In experiments on Li3VO4 (Pmn21), the optical gap is 3.87 eV (single crystal, UV-visible transmission edge). DFT (LDA) predicts that lithium orthovanadate in No. 12 has a calculated lowest direct bandgap of 0.928 eV.
r²SCAN+rVV10 predicts that Ga2MgN4Pb in No. 121 has a calculated lowest direct bandgap of 0.879 eV.
hybrid DFT (HSE06) predicts that GeSi3 in No. 187 (biaxial ε∥ = -3%, (0001) plane) has a calculated lowest direct bandgap of 1.988 eV.
r²SCAN+D3(BJ) predicts that HgKRbTe in No. 216 has a calculated lowest direct bandgap of 2.305 eV.
hybrid DFT (HSE06) gives BiO8SbSc2 in No. 65 a calculated lowest direct bandgap of 2.067 eV.
PBEsol0 gives Ag3FrS2 in No. 164 a calculated lowest direct bandgap of 3.816 eV.
DFT (r2SCAN) predicts that Cs2Hg3S8Zr2 in No. 2 has a calculated lowest direct bandgap of 2.500 eV.
hybrid DFT (HSE06) gives Br3SnTl in No. 148 (at the lattice parameters of TlSnCl3) a calculated lowest direct bandgap of 3.271 eV.